DFT results

PBEsol+DMFT run on NbOsSb (F-43m) finished: largest screened d-shell local moment in the paramagnetic phase = 0.000 Bohr magnetons, maximum short-time (τ = 0) d-shell moment = 1.671 Bohr magnetons
AM05 run on In2Al (P4/mmm) finished: V/N = 23.5 Å3/atom
SOGGA run on CaPdAgZn (R3m) finished: electronic DOS in a window of about ±0.2 eV centered on the Fermi energy = 0.391 states/eV per atom, mean magnitude of the group velocity on the Fermi surface = 8.216 10⁵ m/s
r2SCAN+rVV10 run on Sn3PbTe4 (Pm-3m) (remark: doubtful: it includes the strain energy of another functional's geometry) finished: PbTe–SnTe mixing energy (Fm-3m endmembers as reference) = 6.057 meV/atom
MACE-MPA-0 (machine-learned potential) run on InGaAs2O8 (P-1) finished: min. optical phonon freq. at Γ (imag. as negative) = 103.8 cm-1
r²SCAN run on SrBi2HfO6 (R3) finished: a = 6.015 Å, c-axis length = 15.07 Å, ρ_calc = 8.232 g/cm^3, mean distance to the closest neighbouring atom = 2.172 Å
HSE06 run on Y2Sc2Se3S (Pm) finished: min. optical phonon freq. at Γ (imag. as negative) = 99.85 cm-1
B3LYP run on Sr4SiGeO8 (F222) (remark: without LO-TO splitting) finished: maximum zone-center phonon frequency (no LO-TO splitting) = 869 cm-1
PBEsol run on Zr3NbC4 (Cmmm) finished: electron-phonon resistivity at 300 K = 18.0 μΩ cm
MS-PBEl run on strontium carbonate (SrCO3) (R32) finished: V/N = 15.2 Å3/atom; vs measured: SrCO3 (Pnma): volume 12.84 Å³/atom (diffraction)
PBEsol run on lithium oxide (Li2O) (Pnma), (001) plane strained biaxially by +1.2% finished: min. optical phonon freq. at Γ (imag. as negative) = 158.1 cm-1, ε_∞ (isotropic average) = 3.101, polarization-averaged long-wavelength refractive index = 1.761; vs measured: unstrained Li2O (Fm-3m): electronic permittivity 2.68 (infrared reflectivity), refractive index 1.644 (at 589 nm, handbook value)
MACE-MPA-0 (machine-learned potential) run on Sr3Ca2Bi2O2 (P-4m2) finished: Voigt–Reuss–Hill shear modulus = 24.84 GPa, modulus of elasticity (Hill average) = 62.96 GPa, highest zone-center phonon frequency of the computed cell = 390.8 cm-1, Hill-averaged Poisson ratio = 0.267, longitudinal acoustic velocity (polycrystalline average) = 3.851 km/s, isotropic aggregate V_S = 2.170 km/s